Simulation summary

hexagonal Gd₂O₃ | rigid-ion Morse (force field) | volume: 14.9 Å³/atom; vs lab value: Gd2O3 (Ia-3): volume = 15.80 Å³/atom (293 K, diffraction)
GeSb2S4, sheet, two layers, turned 180°, S over Sb | MS2 | calculated band gap: 0.00 eV